r²SCAN gives Fe$_2$La$_2$Si$_2$N (No. 12) a magnetic moment per atom of 0.00 μ_B/atom.

HSE predicts that CN (No. 58) has a magnetic moment per atom of 0.00 μ_B/atom.

In the lab, GaCoMnV (alloy, Fm-3m) shows a saturation moment per atom of 0.0925 μB (5 K, magnetization). r²SCAN predicts that GaCoMnV (No. 216) has a magnetic moment per atom of 0.00 μ_B/atom.

r²SCAN gives Co$_4$Zr$_3$Ge$_2$Si$_2$ (No. 71) a magnetic moment per atom of 0.00 μ_B/atom.

r²SCAN predicts that Cu$_6$ScSi$_2$ (No. 164) has a magnetic moment per atom of 0.00 μ_B/atom.

r2SCAN+rVV10 predicts that Bi$_4$CaO$_9$ (No. 13) has a magnetic moment per atom of 0.00 μ_B/atom.

r²SCAN gives Nd3Pd6Sb5 (Pmmn) (remark: 4f moments left out) a magnetic moment per atom of 0.00 μ_B/atom.

r²SCAN predicts that Hf5CuPb3 (P63/mcm) has a magnetic moment per atom of 0.00 μ_B/atom.

r²SCAN predicts that chalcopyrite GaAgTe$_2$ has a magnetic moment per atom of 0.00 μ_B/atom.

r²SCAN gives AlCuSiO$_4$ (No. 161) a magnetic moment per atom of 0.00 μ_B/atom.

r²SCAN predicts that scheelite-type WSrO$_4$ has a magnetic moment per atom of 0.00 μ_B/atom.

r²SCAN predicts that CeRuC2 (Amm2) has a magnetic moment per atom of 0.00 μ_B/atom.

r²SCAN predicts that NbMn2Ni9 (P4/mmm) (remark: the magnetic order is undecided) has a magnetic moment per atom of 0.93 μ_B/atom.

r2SCANh predicts that BaGe$_2$O$_5$ (No. 15) has a magnetic moment per atom of 0.00 μ_B/atom.

r2SCANh gives HgAg$_2$GeTeSe$_3$ (No. 8) a magnetic moment per atom of 0.00 μ_B/atom.

HSE06+D3 gives In$_2$AsP (No. 122) a magnetic moment per atom of 0.00 μ_B/atom.

HSE gives AlGa$_2$AsTe$_3$ (No. 8) a magnetic moment per atom of 0.00 μ_B/atom.

HSE gives Be$_4$Te$_3$Se (No. 121) a magnetic moment per atom of 0.00 μ_B/atom.

r2SCAN+U predicts that Ga$_5$CuO$_8$ (No. 216) has a magnetic moment per atom of 0.00 μ_B/atom.

r²SCAN predicts that Nb$_5$Ge$_3$C (No. 193) has a magnetic moment per atom of 0.00 μ_B/atom.

r²SCAN predicts that Sn$_4$Ag$_4$Nd$_3$ (No. 71) (remark: 4f moments left out) has a magnetic moment per atom of 0.00 μ_B/atom.

r²SCAN predicts that orthorhombic Fe$_3$B has a magnetic moment per atom of 1.79 μ_B/atom.

r²SCAN predicts that Fe$_7$Mn$_6$ (No. 12) has a magnetic moment per atom of 1.67 μ_B/atom.

PBE0 predicts that Na2MgHf(PO4)2(SO4) (Cc) has a magnetic moment per atom of 0.00 μ_B/atom.

r²SCAN gives stannite-type SnMgCu$_2$S$_4$ a magnetic moment per atom of 0.00 μ_B/atom.

r2SCAN+rVV10 predicts that ZnCdMg$_2$S$_4$ (No. 31) has a magnetic moment per atom of 0.00 μ_B/atom.

r2SCAN+rVV10 gives AuY$_4$Te$_3$ (No. 166) a magnetic moment per atom of 0.00 μ_B/atom.

r2SCANh gives Ga$_2$GeSe (No. 122) a magnetic moment per atom of 0.00 μ_B/atom.

HSE gives ZnCuKTe$_2$ (No. 119) a magnetic moment per atom of 0.00 μ_B/atom.

r2SCAN+rVV10 gives Sc$_3$SbTe$_2$ (No. 166) a magnetic moment per atom of 0.00 μ_B/atom.

r²SCAN predicts that tilasite (CaMgAsO$_4$F) has a magnetic moment per atom of 0.00 μ_B/atom.

r²SCAN gives InAg$_2$BSe$_4$ (No. 82) a magnetic moment per atom of 0.00 μ_B/atom.